DFT results

formula; symmetry; measured; functional; result
Mg3Pt; P6_3/mmc, #194; volume 18.87 Å³/atom (diffraction); r2SCAN meta-GGA; volume 18.9 Å³/atom
InAlSnCl6; Pna21; -; HSEsol; formation energy from the elements -1.29 eV/atom
Y2Bi4Se9; P-3m1, #164; -; r2SCAN+rVV10; "density 6.61 g/cm^3; energy relative to the most stable decomposition products 28 meV atom⁻¹; cohesive energy (E_coh) 3.87 eV/atom"
K2AuSb; Cmcm, #63; -; HSE06 hybrid DFT; formation energy from the elements -0.56 eV/atom